* B20 RuGe (P2_13), +2.25% biaxial strain in the (111) plane: r²SCAN (remark: without LO-TO splitting) highest optical phonon frequency at Γ 298 1/cm
* cubic Zr3TiAg4In4 (P-43m): PET-MAD-S 1.6 (machine-learned potential) formation energy per atom -0.05 eV/atom
* tetragonal ZnP2, +1% biaxial strain in the (001) plane: GGA-PBEsol ε_s 11.1 [expt.: unstrained ZnP2 (P21/c): static permittivity = 9.3 (along c)]
* tetragonal MoMnFeAl (P4mm), +1.2% biaxial strain in the (100) plane: GGA-PBEsol V/N 12.4 Å³ per atom
* 3R-NbSe2 (R3m): HSE06+D3(BJ) calculated band gap 0.00 eV [expt.: NbSe2 (2H, P63/mmc): band gap = 0 eV (a metal, no gap)]
* Mg2YPd2 (I4/mmm): HISS (remark: without LO-TO splitting) highest optical phonon frequency at Γ 336 1/cm
* monoclinic K3RbIn2Sb2 (Pm), on the lattice of K3RbAg2Sb2: GGA-PBEsol lowest zone-centre optic mode frequency (negative when imaginary) 28.11 1/cm
* rhombohedral La2AlInO6 (R-3): HSE lattice constant a 5.641 Å, unit-cell parameter c 13.48 Å, theoretical density 6.916 g/cc, average nearest-neighbor distance 2.032 Å
* cubic KLiSO4 (F-43m): HSE calculated band gap 6.57 eV
* orthorhombic SnSiGe2 (Pmm2): HSEsol calculated band gap 0.16 eV
* rhombohedral SnGe2Sb2Te6 (R3m): rVV10 elastic stiffness coefficient c33 37.40 GPa, elastic stiffness coefficient c44 24.19 GPa, Poisson's ratio (Voigt–Reuss–Hill average) 0.269
* Sc3FeRh2 (P4/mmm): HSE03 (remark: doubtful; without LO-TO splitting) highest optical phonon frequency at Γ 310 1/cm
* rhombohedral In2Te (R-3m), at 6 GPa: GGA-PBEsol (remark: without LO-TO splitting) highest optical phonon frequency at Γ 156 1/cm
* trigonal SnSTe (P-3m1): optB88-vdW mean density of states in a window of roughly ±0.2 eV centred on E_F 0.372 states/eV per atom
* tetragonal Hg4ZnS5 (I-4m2): optPBE-vdW (remark: without LO-TO splitting) highest optical phonon frequency at Γ 262 1/cm
* monoclinic AgH3NI (P2_1/m): r²SCAN maximum zone-centre vibrational frequency of the computational cell 3522 1/cm
* tetragonal CsKSe (P4/nmm): r²SCAN calculated direct gap E_g,dir 2.558 eV
* orthorhombic CrNb2CN2 (Immm), +3% biaxial strain in the (010) plane: r²SCAN V/N 10.9 Å³ per atom
* Zr3CuZn2 (P4mm): r²SCAN theoretical density 7.143 g/cc, average nearest-neighbor distance 2.791 Å, lattice constant a 3.153 Å, unit-cell parameter c 10.94 Å, average Cu-site bond length (14 nearest neighbors) 2.937 Å
* cubic HfNb3CN3 (Pm-3m): PBEsol+DMFT highest long-lived on-site d-electron moment in the paramagnetic (PM) phase 0.115 μB, maximum instantaneous local moment of a d shell 1.621 μB, effective mass enhancement 1.104
* monoclinic Ba5RaAs3I3 (Cm): GGA-PBEsol polycrystalline transverse sound velocity 1.663 km/s, Debye temperature from elastic constants 160.1 K
* monoclinic Al4N3P (Pm): AFQMC E_coh 5.216 eV/atom
* Y2C electride (R-3m), +1.6% biaxial strain in the (0001) plane, other dimensions held: r²SCAN mean density of states in a window of roughly ±0.2 eV centred on E_F 0.790 states/eV per atom, average electron speed at the Fermi level 2.140 10⁵ m/s, E_strained − E_unstrained 7.263 meV atom⁻¹, mean in-plane stress σ_∥ (positive = tensile) 3.057 GPa
* hexagonal Ti6TaAlC4 (P-6m2): r²SCAN lattice constant a 3.045 Å, unit-cell parameter c 19.14 Å, theoretical density 5.870 g/cc, average nearest-neighbor distance 2.240 Å
* monoclinic Ti6C3N2 (C2/m): PET-OMAD-S (machine-learned potential) lowest zone-centre optic mode frequency (negative when imaginary) 256.4 1/cm
* Na5Li3O4 (P-43m): mBJ CBM effective mass 0.59 m₀
* CsSnCO3F (P-6m2): GGA-PBEsol formation energy per atom -1.78 eV/atom
* tetragonal ScZr2MgN (P4/mmm), +0.8% biaxial strain in the (001) plane: PET-OMat-S (machine-learned potential) lowest zone-centre optic mode frequency (negative when imaginary) 172.4 1/cm
* rhombohedral BeZnSeTe (R3m), +3% uniaxial strain along [1-100]: TASK calculated direct gap E_g,dir 2.539 eV
* rhombohedral MgIn2SnO6 (R3), +0.5% uniaxial strain along [1-100]: PET-OMAD-S+D3(BJ) (machine-learned potential) E_strained − E_unstrained 0.179 meV atom⁻¹, tension-positive uniaxial stress 0.992 GPa
* tetragonal WRu3Si2 (P4/mmm): TPSS V/N 13.2 Å³ per atom
* rhombohedral BaAlGaB2O7 (R3), +1.2% uniaxial strain along [11-20]: r²SCAN V/N 15.2 Å³ per atom